Simulation summary

Task: estimate the MS2 result for HfTa2VO8 in C222, No. 21.
Answer: net magnetic moment 0.23 μB per atom

Q: What does r2SCAN give for Ti3Pd2PtIn3 in P-62m, No. 189 (+3.6% [0001] uniaxial strain)?
A: The lattice constant a is 7.547 Å, the lattice constant c is 3.249 Å, the density is 9.283 g/cm³, the mean distance to the nearest neighbour is 2.753 Å, the shortest distance from Pd to its first shell of neighbours is 2.700 Å and the longest distance from Pd to its first shell of neighbours is 3.249 Å.

Q: What does PBEsol give for V15Nb in Cmmm, No. 65?
A: The volume is 13.3 Å³ per atom.

Task: estimate the HSE06 result for Ca3GeO5 in P-43m, No. 215 (constrained to the Sr3GeO5 lattice).
Answer: theoretical band gap 3.63 eV

Task: estimate the HSE12s result for wurtzite manganese monosulfide (pressure: 3 GPa) (remark: not the ground state).
Answer: largest spin moment on one atom 4.552 μB
Experiment gives MnS (wurtzite, P63mc) at ambient pressure an ordered moment of 5 μB (for Mn).

Task: estimate the HSE06+D3 result for hexagonal gallium(II) sulfide.
Answer: theoretical band gap 2.55 eV
Measurements on it find a band gap of 2.55 eV (derivative of transmittance and reflectance spectra).

Task: estimate the rVV10 result for NbTiMoSe6 in P3m1 (remark: doubtful).
Answer: largest spin moment on one atom 0.135 μB

Q: What does optB88-vdW give for Ir7Al3 in C2/m, No. 12 (-2% (010) biaxial strain)?
A: The density of states within about 0.2 eV of the Fermi level is 0.473 states/eV per atom.

Task: estimate the MACE-MPA-0 (machine-learned potential) result for Pt2Ag3 in I4/mmm (on the lattice of Pt2Pd3).
Answer: shear modulus (Hill average) 64.46 GPa, Young's modulus (Hill average) 176.2 GPa, elastic constant C11 339.8 GPa, elastic constant C12 124.4 GPa, elastic constant C13 196.9 GPa and elastic constant C33 264.1 GPa

Task: estimate the vdW-DF-C09 result for Nb2Co in P-3m1, No. 164 (constrained to the Nb2Ru lattice).
Answer: net magnetic moment 0.36 μB per atom

Q: What does HISS+SOC give for Hf2NbSnS8 in P2/m, No. 10 (+2% [001] uniaxial strain)?
A: The density of states within about 0.4 eV of the Fermi level is 0.173 states/eV per atom.

Task: estimate the r2SCAN result for SrAgGe3 in I4mm.
Answer: lowest optical phonon at the zone centre (negative if imaginary) 72.30 cm⁻¹

Q: What does MGGAC give for CS2 in P42/mnm (at 1.5 GPa)?
A: The mean electron effective mass is 1.01 electron masses.

Q: What does PET-OMat-S (machine-learned potential) give for FePd4Ni4 in C2/m, No. 12?
A: The formation energy is -0.01 eV per atom.

Q: What does r²SCAN+SOC give for Nb4Ta3Mo2 in P-3m1, No. 164 (constrained to the Nb4W3Mo2 lattice) (remark: doubtful)?
A: The density of states within about 0.2 eV of the Fermi level is 0.962 states/eV per atom.

Q: What does WC give for CdZn3O4 in P-4m2 (-1.5% biaxial strain in the (001) plane)?
A: The volume is 12.6 Å³ per atom.